First-principles data

With r2SCAN meta-GGA, we obtain for Ti2AgAl5 (space group P2) an atomic volume of 16.3 A^3/atom.
With rev-vdW-DF2, we obtain for WMoS<sub>2</sub>Se<sub>2</sub> (space group Pm) (under biaxial strain of +3% in the (001) plane) an atomic volume of 20.2 A^3/atom.
Calculations on GeSi2N4 (space group Cc) (-0.8% uniaxial strain along [100]) with SevenNet-0+D3(BJ) (machine-learned potential) yield an atomic volume of 10.1 A^3/atom.
Calculations on MgZn2O3 (space group P3m1) (-2% biaxial strain in the (0001) plane) with rigid-ion Morse (force field) yield an atomic volume of 11.6 A^3/atom.
Calculations on L21 TiAlRu<sub>2</sub> with GGA-PBE yield an atomic volume of 14.1 A^3/atom.
With GGA-PBEsol, we obtain for ZrSe2 (space group P21/c) an atomic volume of 22.7 A^3/atom.
With GGA-PBEsol, we obtain for Hf<sub>2</sub>ZrTiO<sub>8</sub> (space group Pm) (under biaxial strain of +1.5% in the (001) plane) an atomic volume of 11.2 A^3/atom.
With SCAN, we obtain for ordered Sn<sub>0.25</sub>Si<sub>0.75</sub> (space group R3m) an atomic volume of 23.4 A^3/atom.
Calculations on Co3NiSi8 (space group Cmmm) (at 16 GPa) with PET-MAD-S 1.6 (machine-learned potential) yield an atomic volume of 11.6 A^3/atom.
Calculations on AgTlTe<sub>2</sub> (space group I-4m2) with PET-MAD-S 1.6 (machine-learned potential) yield an atomic volume of 29.5 A^3/atom. In the lab, it shows a volume of 29.23 Å³/atom (diffraction).
Calculations on ordered In<sub>0.5</sub>Al<sub>0.5</sub>Bi (space group Amm2) with RPBE yield an atomic volume of 29.9 A^3/atom.
With DFT-LDA, we obtain for B2 AuZn an atomic volume of 14.9 A^3/atom. When AuZn (Pm-3m) is measured, the volume is 15.48 Å³/atom (diffraction).
Calculations on GdNi<sub>4</sub>Sn<sub>2</sub> (space group P4<sub>2</sub>/mnm) with PBE+U yield an atomic volume of 16.6 A^3/atom.
Calculations on Ta<sub>2</sub>O<sub>5</sub> (space group I4/mmm) (pressurized to 4.5 GPa) with GGA-PBE yield an atomic volume of 18.7 A^3/atom. Experimentally, Ta2O5 (Pmmm) at ambient pressure has a volume of 12.73 Å³/atom (diffraction).
With r2SCAN meta-GGA, we obtain for WMoN2 (space group P3m1) (P3m1 order with 6% unlike pairs) an atomic volume of 10.1 A^3/atom.
Calculations on Ag3Au2InSn2 (space group Pm) with GGA-PBEsol yield an atomic volume of 20.0 A^3/atom.
With DFT-LDA, we obtain for CaCo<sub>2</sub>O<sub>4</sub> (space group Cmcm) an atomic volume of 9.0 A^3/atom.
Calculations on WCrO6 (space group P4/mmm) with r2SCAN meta-GGA yield an atomic volume of 12.8 A^3/atom.
Calculations on InScZnO<sub>4</sub> (space group R3m) with MACE-MPA-0+D3(BJ) (machine-learned potential) yield an atomic volume of 12.8 A^3/atom.
Calculations on Ni<sub>3</sub>PtSi<sub>4</sub> (space group Pm) (under uniaxial strain of -1.2% in the [001] direction) with GGA-PBEsol yield an atomic volume of 12.6 A^3/atom.
With GGA-PBEsol, we obtain for hcp Cd (space group P63/mmc) (+0.75% uniaxial strain along [11-20]) an atomic volume of 20.8 A^3/atom. As measured, unstrained Cd (P63/mmc) has a volume of 21.59 Å³/atom (diffraction).
With GGA-PBEsol, we obtain for A15 Mo3Al (space group Pm-3n) an atomic volume of 14.9 A^3/atom.
With r2SCAN meta-GGA, we obtain for SnGe6C (space group P3m1) (+1% uniaxial strain along [0001]) an atomic volume of 21.3 A^3/atom.
With MACE-MPA-0 (machine-learned potential), we obtain for Nb<sub>2</sub>MoVO<sub>8</sub> (space group Pm) (under uniaxial strain of +2% in the [100] direction) (remark: doubtful: it relaxed to a cell whose proportions differ from the given one's by over 8%) an atomic volume of 12.3 A^3/atom.
Calculations on marcasite-type RuSb<sub>2</sub> with PET-MAD-S 1.6+D3(BJ) (machine-learned potential) yield an atomic volume of 21.2 A^3/atom. In experiments on RuSb2 (Pnnm), the volume is 21.05 Å³/atom (diffraction).
With MACE-MPA-0 (machine-learned potential), we obtain for CaMgB8 (space group Pmn21) an atomic volume of 9.4 A^3/atom.
Calculations on FeNb2VO8 (space group Imm2) with PBE+U yield an atomic volume of 11.6 A^3/atom.
Calculations on Cs2PtC2 (space group P-3m1) (+3% uniaxial strain along [0001]) with SCAN yield an atomic volume of 29.4 A^3/atom. Experiment gives unstrained Cs2PtC2 (P-3m1) a volume of 28.71 Å³/atom (diffraction).
With PBE+D3(BJ), we obtain for GaNbS<sub>4</sub> (space group P2/m) (under biaxial strain of -1% in the (100) plane) an atomic volume of 19.1 A^3/atom.
With SevenNet-0 (machine-learned potential), we obtain for HfWTi<sub>2</sub>O<sub>8</sub> (space group Pm) (under uniaxial strain of -4.5% in the [100] direction) an atomic volume of 11.5 A^3/atom.
With rigid-ion Morse (force field), we obtain for CaFe<sub>2</sub>O<sub>4</sub> (space group Cmcm) an atomic volume of 10.3 A^3/atom.
Calculations on RhAl2 (space group Fm-3m) with GGA-PBEsol yield an atomic volume of 16.4 A^3/atom.